Compound, Space group, Case, Theory, Remark, Result, expt.
WGeSi, F222, -, hybrid DFT (HSE06), -, density of states within about 0.2 eV of the Fermi energy 0.304 states/eV per atom, -
Ag3VSe4, P-43m, -, PET-OMat-S (machine-learned potential), -, enthalpy of formation -0.35 eV/atom, -
InVO4, F-43m, -, SevenNet-0 (machine-learned potential), -, mean atomic volume 27.7 A^3/atom, InVO4 (Cmcm): volume = 13.53 Å³/atom (diffraction)
Ba2ScAuO4, P4/mmm, -, SCAN+rVV10, -, electron effective mass m* 1.06 m_e, -
Co2Al3RuCu2, I4mm, -, DFT (PBEsol), doubtful: it relaxed to a cell whose proportions differ from the given one's by over 8%, density of states within about 0.4 eV of the Fermi energy 0.818 states/eV per atom; spin polarization around the Fermi energy -14.09 %; maximum zone-centre vibrational frequency of the computational cell 390.7 cm^-1; max. atomic spin moment m_s 0.695 μ_B; mixing enthalpy with respect to P4/mmm CoRu2Cu and P4/mmm CoAl2Cu 23.25 meV/atom, -
Li2Be2PSb, P4mm, -, PET-OMAD-S (machine-learned potential), -, bulk modulus B 53 GPa, -
KGaGeSeS3, P1, -, DFT (r2SCAN), -, lowest zone-center optical phonon frequency (negative if imaginary) 54.50 cm^-1, -
ThOsH6, R-3m, +3% biaxial strain in the (10-10) plane, DFT (r2SCAN), -, mean atomic volume 9.0 A^3/atom, -
BaSrLa4Mg2O10, I422, -, hybrid DFT (HSE06), -, theoretical E_g 5.05 eV, -
ZrAl2, P6/mmm, -, AM05, without LO-TO splitting, top zone-centre optical mode 412 cm^-1, -
Cd4ZnTe5, R3m, -, hybrid DFT (HSE06), -, cell parameter a 4.579 Å; c-axis lattice parameter 56.28 Å; calculated density 5.622 g/cc; nearest-neighbor distance averaged over all atoms 2.786 Å, -
AlGaN2, P-4m2, 4 + 4 superlattice, DD-r²SCANH, -, theoretical E_g 4.35 eV, -
MgHgZnS3, Imm2, -, DFT (PBEsol), -, lowest zone-center optical phonon frequency (negative if imaginary) 37.03 cm^-1, -
CF5NS2, P-1, at 1 GPa, r²SCAN+D3(BJ), -, mean atomic volume 13.7 A^3/atom, CF5NS2 (P-1) at ambient pressure: volume = 15.72 Å³/atom (diffraction)
K2LuAlO4, P2/m, -, hybrid DFT (HSE06), -, theoretical lowest direct band-gap energy E_dir 4.929 eV, -
A15 Cr3Si, -, -, DFT (LDA), -, mean atomic volume 10.9 A^3/atom, volume = 11.81 Å³/atom (diffraction)
ZrIrP, F-43m, -, DFT (PBEsol), -, isotropic Poisson ratio (VRH) 0.349; longitudinal sound velocity v_l (polycrystalline) 5.215 km/s; polycrystalline transverse sound velocity 2.510 km/s; elastic Debye temperature θ_D 321.9 K, -
GeSe, R-3m, +1.2% shear strain between [1-100] and [11-20], DFT (r2SCAN), doubtful: the gap is so narrow that the bands may be crossed or inverted, theoretical lowest direct band-gap energy E_dir 0.269 eV, "unstrained GeSe (Pnma): smallest direct gap = 1.15 eV (single crystal, room-temperature absorption)"
CsAgSeF6, P312, on the lattice of CsKSeF6, r²SCAN0, -, theoretical lowest direct band-gap energy E_dir 6.479 eV, -
HfTaAl, Ima2, -, DFT (r2SCAN), -, mean atomic volume 18.5 A^3/atom, -
B3AlP3As, Amm2, at 1.5 GPa, hybrid DFT (HSE06), without LO-TO splitting, top zone-centre optical mode 733 cm^-1, -
Rb2TeO2F4, I4/m, "-2.4% uniaxial strain along [001], other dimensions held", DFT (r2SCAN), -, strain energy 0.628 meV/atom; longitudinal stress in uniaxial tension (+) or compression (−) -0.424 GPa, -
Ti4WZn3, P4/mmm, -, DFT (r2SCAN), -, cell parameter a 3.181 Å; c-axis lattice parameter 12.29 Å; calculated density 7.633 g/cc; nearest-neighbor distance averaged over all atoms 2.713 Å, -
CaMnTe2O8, C2/m, -, hybrid DFT (HSE06), "doubtful: the cells may differ in a second way, such as a distortion that only some of them made, so their differences needn't come from the stated change", theoretical E_g 1.24 eV, -